sodium beryllium phosphate (NaBePO4) (space group P21/c) was studied in r2SCAN+rVV10 (remark: without LO-TO splitting), where its top optical phonon equals 1196 cm-1. NaVWO6 (sodium vanadium tungsten oxide) (space group Cm) was studied in DFT (r2SCAN), where its net moment equals 0.00 μB/atom. LiSnN (space group R-3m) was studied in hybrid DFT (HSE06), where its theoretical band gap equals 1.52 eV. Within DFT (r2SCAN), Ca2H (space group R-3m) (no spin) is found to have a density of 1.77 g/cm³, a cohesive energy of 2.31 eV/atom and a states at Fermi level of 0.77 per eV per atom. Within hybrid DFT (HSE06), Cs3PdH3 (cesium palladium hydride) (space group P4/mmm) is found to have a theoretical least direct gap of 2.00 eV. WMoO6 (tungsten molybdenum oxide) (space group P21) was studied in r2SCAN+rVV10, where its density equals 6.15 g/cm³, its energy above competing phases equals 0 meV/atom and its cohesive energy equals 6.15 eV/atom. LaIrI (lanthanum iridium iodide) (space group P-3m1) was studied in DFT (PBE), where its volume equals 35.0 Å³/atom. GaAl intermetallic (space group C2/m) was studied in DFT (r2SCAN), where its energy of formation equals 0.08 eV/atom. Within DFT (r2SCAN), GdNi3B2 (gadolinium nickel boride) (space group P6/mmm) is found to have an energy of formation of -0.42 eV/atom. Ba2BiAs2 (space group Immm) was studied in r2SCAN+rVV10, where its volume equals 31.4 Å³/atom. GeSb2 (space group Pnma) was studied in DFT (r2SCAN), where its volume equals 30.1 Å³/atom. Within r2SCAN, of the electrons alone, potassium metatitanate (K2TiO3) (space group Cmcm) is found to have a refractive index of 1.773 and a birefringence of 0.188. Within hybrid DFT (HSE06), Mn3Cl8 (manganese chloride) (space group P2) is found to have a theoretical band gap of 1.39 eV. Within DFT (r2SCAN), Y3Pd intermetallic (space group Pnma) is found to have a volume of 28.2 Å³/atom. Ho2GaGe2 (holmium gallium germanide) (space group P4/mbm) was studied in a learned potential, quasi-harmonic to first order, on a structure that the potential relaxed and DFT didn't, where its mean linear thermal expansion at 300 K by a learned potential equals 15.4 10⁻⁶/K, its mean Grüneisen parameter at 300 K by a learned potential equals 1.78, its thermal pressure coefficient at 300 K by a learned potential equals 3.40 MPa/K, its thermal expansion along a at 300 K by a learned potential equals 21.4 10⁻⁶/K, its thermal expansion along b at 300 K by a learned potential equals 21.4 10⁻⁶/K and its thermal expansion along c at 300 K by a learned potential equals 3.4 10⁻⁶/K. Sn3Se2S (space group P21/m) was studied in DFT (r2SCAN), where its mean electron mass equals 0.16 m_e. Within r2SCAN+rVV10, SrAgP (strontium silver phosphide) (space group P63/mmc) is found to have a volume of 22.9 Å³/atom. When it is measured, the volume is 23.09 Å³/atom (diffraction). Within hybrid DFT (HSE06), RbF2 (space group I4/mmm) is found to have a volume of 22.5 Å³/atom. Within r2SCAN+rVV10, defect chalcopyrite ZnGa2S4 (space group I-4) is found to have a density of 3.84 g/cm³, an energy above competing phases of -32 meV/atom and a cohesive energy of 3.76 eV/atom. When ZnGa2S4 (I-4) is measured, the density is 3.8 g/cm³ (defect chalcopyrite, structure assignment uncertain). BaNb2O5 (space group Cmmm) was studied in DFT (r2SCAN), where its energy of formation equals -3.00 eV/atom. ZrRhBi intermetallic (space group F-43m) was studied in rev-vdW-DF2, where its density equals 10.18 g/cm³ and its energy above competing phases equals -143 meV/atom. Within r2SCAN+rVV10, TlNbOF4 (space group P21/c) is found to have a density of 5.82 g/cm³, an energy above competing phases of 11 meV/atom and a cohesive energy of 5.17 eV/atom. Within a calculation of effective masses (r2SCAN on HSE06's structure, without spin-orbit coupling), PbMgO3 (lead magnesium oxide) (space group R-3) is found to have a mean hole mass of 3.06 mₑ, a density-of-states mass of the electrons of 0.26 mₑ, an electron mass in the lightest direction of 0.25 mₑ, an electron mass in the heaviest direction of 0.27 mₑ, an electrons' distance to the next band at their edge of 2.57 eV and a density-of-states mass of the holes of 10.13 mₑ. ThRuBe (space group P-6m2) was studied in DFT (PBEsol), where its phonon-limited resistivity at 300 K equals 130.4 μΩ cm.